Within SevenNet-0 (machine-learned potential), CrPbF6 (R-3, rhombohedral) (remark: doubtful: it relaxed to a cell whose proportions differ from the given one's by over 8%) is found to have a C44 of 17.80 GPa, a Poisson's ratio from the Hill-averaged bulk and shear moduli of 0.005, an isotropic aggregate VP of 2.304 km s⁻¹, a polycrystalline transverse sound velocity of 1.626 km s⁻¹ and a θD^el of 200.4 K.
AlLa2Te (P4/mmm, tetragonal) was studied in PBEsol, where its C44 equals 12.76 GPa, its Drude plasma energy ħω_p averaged over directions equals 3.134 eV, its basal-plane Drude plasma energy ħω_p equals 2.955 eV, its intraband plasma frequency ωp (E ∥ c) equals 3.465 eV, its ρ0λ averaged over transport directions equals 20.82 10⁻¹⁶ Ω m² and its basal-plane resistivity scaling figure of merit (ρ0λ) equals 22.58 10⁻¹⁶ Ω m².
Within MACE-MPA-0 (machine-learned potential), AlGa2MgCa (I-4m2, tetragonal) is found to have a C44 of 31.09 GPa, a Poisson's ratio from the Hill-averaged bulk and shear moduli of 0.253, an isotropic aggregate VP of 4.944 km s⁻¹, a polycrystalline transverse sound velocity of 2.842 km s⁻¹ and a θD^el of 338.4 K.
Pt2Zr2GeSi (R3m, rhombohedral) was studied in SevenNet-0 (machine-learned potential), where its C44 equals 20.20 GPa, its Poisson's ratio from the Hill-averaged bulk and shear moduli equals 0.433, its isotropic aggregate VP equals 4.247 km s⁻¹, its polycrystalline transverse sound velocity equals 1.463 km s⁻¹ and its θD^el equals 183.5 K.
Mg2Cu3As (R-3m) was studied in SevenNet-0 (machine-learned potential), where its C44 equals 23.99 GPa, its Poisson's ratio from the Hill-averaged bulk and shear moduli equals 0.375, its isotropic aggregate VP equals 4.769 km s⁻¹, its polycrystalline transverse sound velocity equals 2.135 km s⁻¹ and its θD^el equals 288.9 K.
Within PBEsol, CuLa2Si (Fm-3m, cubic) is found to have a C44 of 24.78 GPa, a Drude plasma energy ħω_p averaged over directions of 3.211 eV, a ρ0λ averaged over transport directions of 17.37 10⁻¹⁶ Ω m², a Poisson's ratio from the Hill-averaged bulk and shear moduli of 0.354, an isotropic aggregate VP of 3.779 km s⁻¹ and a polycrystalline transverse sound velocity of 1.796 km s⁻¹.
Within MACE-MPA-0 (machine-learned potential), ZnHgMg2S4 (I-42m, tetragonal) is found to have a C44 of 30.56 GPa, a Poisson's ratio from the Hill-averaged bulk and shear moduli of 0.338, an isotropic aggregate VP of 4.661 km s⁻¹, a polycrystalline transverse sound velocity of 2.306 km s⁻¹ and a θD^el of 269.9 K.
Within PBEsol, Li3YAs2 (P-3m1) is found to have a C44 of 50.26 GPa, a Poisson's ratio from the Hill-averaged bulk and shear moduli of 0.171, an isotropic aggregate VP of 5.400 km s⁻¹, a polycrystalline transverse sound velocity of 3.403 km s⁻¹ and a θD^el of 434.0 K.
Within PET-OMAD-S (machine-learned potential), PtAg2BaSi (I4mm, tetragonal) is found to have a C44 of 38.51 GPa, a Poisson's ratio from the Hill-averaged bulk and shear moduli of 0.337, an isotropic aggregate VP of 3.637 km s⁻¹, a polycrystalline transverse sound velocity of 1.802 km s⁻¹ and a θD^el of 217.6 K.
PdHf3 (P4/mmm, tetragonal) was studied in PET-OMat-S (machine-learned potential), where its C44 equals 65.59 GPa, its Poisson's ratio from the Hill-averaged bulk and shear moduli equals 0.328, its isotropic aggregate VP equals 3.729 km s⁻¹, its polycrystalline transverse sound velocity equals 1.886 km s⁻¹ and its θD^el equals 231.4 K.
Within MACE-MPA-0+D3(BJ) (machine-learned potential), ZnSr3N2O (P4/mmm, tetragonal) is found to have a C44 of 23.91 GPa, a Poisson's ratio from the Hill-averaged bulk and shear moduli of 0.282, an isotropic aggregate VP of 4.981 km s⁻¹, a polycrystalline transverse sound velocity of 2.745 km s⁻¹ and a θD^el of 347.3 K.
Al4CdAs4S (R3m, rhombohedral) was studied in PET-MAD-S 1.6 (machine-learned potential), where its C44 equals 30.48 GPa, its Poisson's ratio from the Hill-averaged bulk and shear moduli equals 0.274, its isotropic aggregate VP equals 5.363 km s⁻¹, its polycrystalline transverse sound velocity equals 2.992 km s⁻¹ and its θD^el equals 347.2 K.
Within PET-OMat-S (machine-learned potential), RhV8 (I4/mmm, tetragonal) is found to have a C44 of 44.27 GPa, a Poisson's ratio from the Hill-averaged bulk and shear moduli of 0.369, an isotropic aggregate VP of 6.090 km s⁻¹, a polycrystalline transverse sound velocity of 2.772 km s⁻¹ and a θD^el of 391.3 K.
TiCu2Ag2S4 (I-42m, tetragonal) was studied in MACE-MPA-0 (machine-learned potential), where its C44 equals 13.70 GPa, its Poisson's ratio from the Hill-averaged bulk and shear moduli equals 0.342, its isotropic aggregate VP equals 4.114 km s⁻¹, its polycrystalline transverse sound velocity equals 2.018 km s⁻¹ and its θD^el equals 247.1 K.
ZnCd3Se2Te2 (P3m1, trigonal) was studied in Stillinger-Weber (force field), where its C44 equals 21.98 GPa, its Poisson's ratio from the Hill-averaged bulk and shear moduli equals 0.289, its isotropic aggregate VP equals 3.764 km s⁻¹, its polycrystalline transverse sound velocity equals 2.050 km s⁻¹ and its θD^el equals 220.7 K.
Within PBEsol, PdAl2 (Fm-3m) is found to have a C44 of 40.46 GPa, a Poisson's ratio from the Hill-averaged bulk and shear moduli of 0.361, an isotropic aggregate VP of 5.687 km s⁻¹, a polycrystalline transverse sound velocity of 2.651 km s⁻¹ and a θD^el of 345.5 K.
Sn2Rh (Fm-3m, cubic) was studied in PBEsol, where its C44 equals 31.51 GPa, its Poisson's ratio from the Hill-averaged bulk and shear moduli equals 0.366, its isotropic aggregate VP equals 4.216 km s⁻¹, its polycrystalline transverse sound velocity equals 1.936 km s⁻¹ and its θD^el equals 235.2 K.
Cu3K2RbP2 (R-3m, rhombohedral) was studied in MACE-MPA-0 (machine-learned potential), where its C44 equals 14.59 GPa, its ω_max(Γ) of the simulation cell equals 352.9 1/cm, its Poisson's ratio from the Hill-averaged bulk and shear moduli equals 0.289, its isotropic aggregate VP equals 3.165 km s⁻¹, its polycrystalline transverse sound velocity equals 1.724 km s⁻¹ and its θD^el equals 196.6 K.
AlAuTi (P-6m2, hexagonal) was studied in MACE-MPA-0 (machine-learned potential), where its C44 equals 49.33 GPa, its Poisson's ratio from the Hill-averaged bulk and shear moduli equals 0.315, its isotropic aggregate VP equals 4.676 km s⁻¹, its polycrystalline transverse sound velocity equals 2.432 km s⁻¹ and its θD^el equals 315.9 K.
Within PBEsol, HgCdSSe (R3m, rhombohedral) is found to have a C44 of 13.30 GPa, a Poisson's ratio from the Hill-averaged bulk and shear moduli of 0.373, an isotropic aggregate VP of 3.403 km s⁻¹, a polycrystalline transverse sound velocity of 1.534 km s⁻¹ and a θD^el of 172.2 K.
Within PET-OMAD-S (machine-learned potential), MgSr2Ba (P4mm, tetragonal) is found to have a C44 of 12.38 GPa, a Poisson's ratio from the Hill-averaged bulk and shear moduli of 0.232, an isotropic aggregate VP of 2.746 km s⁻¹, a polycrystalline transverse sound velocity of 1.623 km s⁻¹ and a θD^el of 149.8 K.
Within PET-MAD-S 1.6 (machine-learned potential), BeCdGeTe4 (I-4) is found to have a C44 of 28.21 GPa, a Poisson's ratio from the Hill-averaged bulk and shear moduli of 0.261, an isotropic aggregate VP of 3.280 km s⁻¹, a polycrystalline transverse sound velocity of 1.864 km s⁻¹ and a θD^el of 197.4 K.
Within LDA, kesterite-type ZnCu2GeSe4 is found to have a C44 of 43.80 GPa, a Poisson's ratio from the Hill-averaged bulk and shear moduli of 0.313, an isotropic aggregate VP of 4.527 km s⁻¹, a polycrystalline transverse sound velocity of 2.360 km s⁻¹ and a θD^el of 285.2 K. In the lab, ZnCu2GeSe4 (I-42m) shows a Debye temperature of 260 K (polycrystal, from elastic constants, from ultrasonic pulse-echo speeds of sound).
Within PET-MAD-S 1.6 (machine-learned potential), Sr4N2HCl (R-3m, rhombohedral) is found to have a C44 of 32.61 GPa, a Poisson's ratio from the Hill-averaged bulk and shear moduli of 0.191, an isotropic aggregate VP of 4.835 km s⁻¹, a polycrystalline transverse sound velocity of 2.987 km s⁻¹ and a θD^el of 352.7 K.
CuCo3Ti2 (R-3m, rhombohedral) was studied in SevenNet-l3i5 (machine-learned potential), where its C44 equals 43.96 GPa, its Poisson's ratio from the Hill-averaged bulk and shear moduli equals 0.365, its isotropic aggregate VP equals 5.961 km s⁻¹, its polycrystalline transverse sound velocity equals 2.751 km s⁻¹ and its θD^el equals 395.7 K.
Ba2SrO3 (P-3m1) was studied in PET-MAD-S 1.6+D3(BJ) (machine-learned potential), where its C44 equals 49.90 GPa, its Poisson's ratio from the Hill-averaged bulk and shear moduli equals 0.257, its isotropic aggregate VP equals 4.935 km s⁻¹, its polycrystalline transverse sound velocity equals 2.821 km s⁻¹ and its θD^el equals 346.1 K.
Zn2Au3Mo (P4/mmm, tetragonal) was studied in PET-OMat-S (machine-learned potential), where its C44 equals 53.48 GPa, its Poisson's ratio from the Hill-averaged bulk and shear moduli equals 0.375, its isotropic aggregate VP equals 3.589 km s⁻¹, its polycrystalline transverse sound velocity equals 1.604 km s⁻¹ and its θD^el equals 212.6 K.
Al3P2As (I-4m2, tetragonal) was studied in MACE-MPA-0 (machine-learned potential), where its C44 equals 58.04 GPa, its Poisson's ratio from the Hill-averaged bulk and shear moduli equals 0.304, its HV (empirical estimate) equals 6.349 GPa, its isotropic aggregate VP equals 7.300 km s⁻¹, its polycrystalline transverse sound velocity equals 3.872 km s⁻¹ and its θD^el equals 463.4 K.
Within r²SCAN, α-Ga2O3 (R-3c, rhombohedral) is found to have a C44 of 88.29 GPa, a Poisson's ratio from the Hill-averaged bulk and shear moduli of 0.310, an isotropic aggregate VP of 7.590 km s⁻¹, a polycrystalline transverse sound velocity of 3.985 km s⁻¹ and a θD^el of 621.8 K. Experimentally, Ga2O3 (C2/m) has a Debye temperature of 562 K (single crystal, from elastic constants measured by resonant ultrasound spectroscopy). Experimentally, Ga2O3 (β, C2/m) has a Poisson's ratio of 0.295 (Voigt average from measured single-crystal stiffnesses).
Within r²SCAN, GaCuRh2 (Fm-3m, cubic) is found to have a C44 of 119.8 GPa, a Poisson's ratio from the Hill-averaged bulk and shear moduli of 0.328, an isotropic aggregate VP of 5.511 km s⁻¹, a polycrystalline transverse sound velocity of 2.791 km s⁻¹ and a θD^el of 395.0 K.
Within MACE-MPA-0 (machine-learned potential), CaCdO2 (P3121) is found to have a C44 of 17.84 GPa, a Poisson's ratio from the Hill-averaged bulk and shear moduli of 0.378, an isotropic aggregate VP of 4.976 km s⁻¹, a polycrystalline transverse sound velocity of 2.207 km s⁻¹ and a θD^el of 288.8 K.
Zn4Mg3Te7 (R3m, rhombohedral) was studied in SevenNet-l3i5 (machine-learned potential), where its C44 equals 13.64 GPa, its Poisson's ratio from the Hill-averaged bulk and shear moduli equals 0.318, its isotropic aggregate VP equals 3.615 km s⁻¹, its polycrystalline transverse sound velocity equals 1.870 km s⁻¹ and its θD^el equals 197.0 K.